Calculated properties

Task: estimate the HSE06 result for WC-type molybdenum phosphide ([11-20], [0001] shear strain component = +3.6%).
Answer: DOS within ~0.2 eV of EF 0.288 states/eV per atom, mean magnitude of the group velocity on the Fermi surface 7.844 10⁵ m/s, strain energy 10.97 meV atom⁻¹ and stress in shear 6.913 GPa

Task: estimate the HSE06 result for BaSrTiRuO6 in F-43m.
Answer: DOS within ~0.2 eV of EF 0.174 states/eV per atom, near-EF spin polarization -100 % and maximum atom-resolved spin moment 1.299 μ_B

Q: What does r2SCAN give for CoTa in P4/nmm, no. 129 (with the lattice vectors of TaRh)?
A: The DOS within ~0.2 eV of EF is 0.851 states/eV per atom, the mean magnitude of the group velocity on the Fermi surface is 2.638 10⁵ m/s, the near-EF spin polarization is -48.26 % and the maximum atom-resolved spin moment is 1.661 μ_B.

Task: estimate the MS2 result for AlCr8 in I4/mmm, no. 139 (+1% strain along [001], no Poisson relaxation).
Answer: DOS within ~0.2 eV of EF 0.692 states/eV per atom

Q: What does v2-sregTM give for RhIrMnV in Pmmm, no. 47 ((001) in-plane biaxial strain of +4.5%, no out-of-plane cell relaxation) (remark: doubtful)?
A: The DOS within ~0.2 eV of EF is 0.976 states/eV per atom, the mean magnitude of the group velocity on the Fermi surface is 3.501 10⁵ m/s, the near-EF spin polarization is -33.38 % and the maximum atom-resolved spin moment is 2.853 μ_B.

Q: What does r2SCAN give for PtFe2 in P-3m1, no. 164 (at a pressure of 20 GPa)?
A: The DOS within ~0.2 eV of EF is 0.874 states/eV per atom, the near-EF spin polarization is -71.46 % and the maximum atom-resolved spin moment is 3.161 μ_B.

Q: What does r2SCAN give for scandium digermanide in C2/m, no. 12?
A: The DOS within ~0.2 eV of EF is 0.313 states/eV per atom.

Task: estimate the r2SCAN result for MnZn4Cd2 in I4/mmm (remark: not the ground state).
Answer: DOS within ~0.2 eV of EF 0.479 states/eV per atom, near-EF spin polarization -30.64 % and maximum atom-resolved spin moment 3.677 μ_B

Task: estimate the SG4 result for Ga8W in I4/mmm, no. 139.
Answer: DOS within ~0.2 eV of EF 0.473 states/eV per atom

Task: estimate the PBEsol result for Hf2C in P-3m1, no. 164 (with the lattice vectors of Ta2C).
Answer: DOS within ~0.2 eV of EF 0.545 states/eV per atom, mean magnitude of the group velocity on the Fermi surface 3.609 10⁵ m/s, GH 104.6 GPa, aggregate Young's modulus Y (VRH) 275.9 GPa, elastic tensor component C11 492.3 GPa and elastic tensor component C12 135.6 GPa

Task: estimate the rSCAN result for SnPt6W in P4/mmm, no. 123.
Answer: DOS within ~0.2 eV of EF 0.797 states/eV per atom

Q: What does PBEsol+SOC give for iron monoboride in I41/amd, no. 141 (at a pressure of 10 GPa)?
A: The DOS within ~0.2 eV of EF is 0.715 states/eV per atom, the maximum atom-resolved spin moment is 1.321 μ_B and the maximum absolute m_orb over all atomic sites is 0.029 μ_B.
In the lab, FeB (Pnma) at ambient pressure shows an ordered moment of 1.1 μB (for Fe, 4 K, magnetisation).

Q: What does vdW-DF2 give for ZrTa3Pt2Ge4 in Cm?
A: The DOS within ~0.2 eV of EF is 0.386 states/eV per atom.

Task: estimate the HSE06 result for MoNb7 in P4/mmm, no. 123 (-0.75% (110) biaxial strain).
Answer: DOS within ~0.2 eV of EF 0.987 states/eV per atom, strain energy 0.756 meV atom⁻¹ and mean in-plane stress (negative in compression) -0.986 GPa

Q: What does PBEsol give for AlCo3Mo2 in Cmmm, no. 65 (at a pressure of 4 GPa)?
A: The DOS within ~0.2 eV of EF is 0.789 states/eV per atom.

Q: What does r2SCAN give for Ru2CaS5O in Cm, no. 8?
A: The DOS within ~0.2 eV of EF is 0.380 states/eV per atom.